LiCuZnHfS4 (#16), -1% uniaxial strain along [010]
functional: HSE06
average electron effective mass: 0.50 mₑ

ordered Cd0.5Zn0.5S (#115)
functional: vdW-DF-cx
volume: 22.0 Å3/atom

NpOSe (P4/nmm), +1.6% uniaxial strain along [100]
functional: TASK
maximum site-projected spin moment: 3.371 μB

C10H8P3O6V (C2)
functional: HSE06+D3(BJ)
remark: doubtful
average electron effective mass: 2.58 mₑ

Nb2Co2GeGa (#26)
functional: r2SCAN
calculated density: 8.796 g/cm3
average nearest-neighbour interatomic distance: 2.451 Å
unit-cell parameter a: 3.771 Å
b: 7.067 Å
c: 6.320 Å
average of the 9 shortest interatomic distances from the Ga site: 2.548 Å

Ba3EuTi4O10 (#139)
functional: HSE06
formation energy: -2.95 eV atom⁻¹

Hf4TiS5Se5 (P3m1), -1% biaxial strain in the (0001) plane
functional: HSE06+D3(BJ)
remark: doubtful: the run may have ended in a false, metastable or unconverged electronic or spin state
computed electronic band gap: 0.67 eV

PbFI, sheet, +2% uniaxial strain in its plane, at right angles to a shortest lattice vector, other dimensions held
functional: N12-SX
ionisation energy: 7.02 eV

cyclododecasulfur (S)
functional: LDA
computed electronic band gap: 1.91 eV
experiment: S (Fddd): band gap = 2.6 eV (300 K)

C24H18N6 (#2), +1.2% biaxial strain in the (010) plane
functional: PET-OMat-S+D3(BJ) (machine-learned potential)
volume: 10.2 Å3/atom
experiment: unstrained C24H18N6 (P-1): volume = 10.20 Å³/atom (298 K, diffraction)

Mg2InVO6 (#146)
functional: r2SCAN
volume: 10.6 Å3/atom

ordered In0.5Al0.5Cl3 (#5), +0.5% uniaxial strain along [100]
functional: EV93
absorption edge at α = 10 μm⁻¹: 4.658 eV
power reflection coefficient at 589 nm: 9.026 %
real refractive index (589 nm): 1.859
imaginary part of the refractive index at 589 nm: 0.000
real refractive index (193 nm): 2.270
imaginary part of the refractive index at 193 nm: 0.270

AgAu3Bi4O8 (#44)
functional: MACE-MPA-0 (machine-learned potential)
volume: 18.6 Å3/atom

C20H14N2 (#2), at 1 GPa
functional: HSE06+D3
computed electronic band gap: 2.78 eV

Ru4CoNi3 (#44), at 10 GPa
functional: PBEsol
volume: 11.6 Å3/atom

Ga2Se3 (#169)
functional: HSE06
volume: 25.5 Å3/atom
experiment: Ga2Se3 (Cc): volume = 24.56 Å³/atom (diffraction)

alpha-O (C2/m), -1% uniaxial strain along [010]
functional: rev-vdW-DF2
remark: doubtful: a reported test of magnetic order or of stability may not show what is said of it
net magnetic moment μ: 1.00 μB per atom

Nb5Te2 (I4/mmm)
functional: rev-vdW-DF2
volume: 20.9 Å3/atom

ScTi4Al5 (#123)
functional: MS0
net magnetic moment μ: 0.04 μB per atom

Hf2FeIr3 (#65)
functional: N12
average DOS within approximately ±0.2 eV of the Fermi level: 0.745 states/eV per atom
DOS spin polarization near E_F: -34.29 %
maximum site-projected spin moment: 1.854 μB

PtPdGe2 (#31), +1.5% biaxial strain in the (001) plane, other dimensions held
functional: HSE06
computed electronic band gap: 0.00 eV

Mo3SiC (Cmcm)
functional: r2SCAN-L
average DOS within approximately ±0.2 eV of the Fermi level: 0.688 states/eV per atom

Hf3TiCr2Si4 (Amm2), -1% uniaxial strain along [100]
functional: PBEsol
average DOS within approximately ±0.2 eV of the Fermi level: 0.490 states/eV per atom
E_strain: 0.938 meV per atom
uniaxial stress σ (positive in tension): -1.985 GPa

Pd5AuBi4 (Immm), +0.75% shear strain between [010] and [001]
functional: PBEsol
average DOS within approximately ±0.2 eV of the Fermi level: 0.453 states/eV per atom
E_strain: 0.065 meV per atom
shear component of the stress tensor: 0.130 GPa